Q: What does PBE give for a (100)-oriented tetragonal NaMnP surface [P4/nmm] (5.6 Å film)?
A: The electron work function is 3.15 eV.

Task: estimate the LDA result for a sheet of VOCl [Pmmn] (1 layer).
Answer: electron work function 5.39 eV

Q: What does PBEsol give for the (001) surface of Ni2Cu3 [Immm] (6.2 Å film)?
A: The electron work function is 4.83 eV.

Q: What does PBEsol give for a (11-20)-oriented rhombohedral RuIr surface [R-3m] (4.0 Å film)?
A: The electron work function is 4.74 eV.

Task: estimate the optB88-vdW result for a (110)-oriented tetragonal Nb2WCrN2 surface [P4mm] (6.5 Å film) (remark: doubtful).
Answer: electron work function 3.80 eV

Q: What does rev-vdW-DF2 give for a (010)-oriented FeB-type HfSi surface [Pnma] (9.4 Å film)?
A: The electron work function is 3.78 eV.

Task: estimate the PBE+D3(BJ) result for an isolated sheet of monoclinic TaWSe4 [C2/m] (2 layers).
Answer: electron work function 5.33 eV

Task: estimate the RPBE result for a (111)-oriented cubic Co3Mn surface [Pm-3m] (7.9 Å film) (remark: doubtful).
Answer: electron work function 5.03 eV

Q: What does LDA give for a (110)-oriented orthorhombic FeCoB surface [Fmmm] (5.3 Å film)?
A: The electron work function is 4.59 eV.

As measured, TaSe2 (P63/mmc) has a work function of 5.5 eV (film, 4 layers, in-situ ultraviolet photoemission).
Q: What does PBE give for an isolated sheet of hexagonal TaSe2 [P6_3/mmc] (3 layers)?
A: The electron work function is 5.46 eV.

Experiment gives CoSi2 (Fm-3m) a work function of 4.4 eV (approximate mid-value of reported values).
Q: What does PBEsol give for a (110)-oriented fluorite-type CoSi2 surface (7.5 Å film)?
A: The electron work function is 5.03 eV.

Q: What does PBE give for a (11-20) film of PdAu (about 7 Å thick ({110} on the underlying cubic axes), with Pt for the outermost Pd)?
A: The electron work function is 5.07 eV.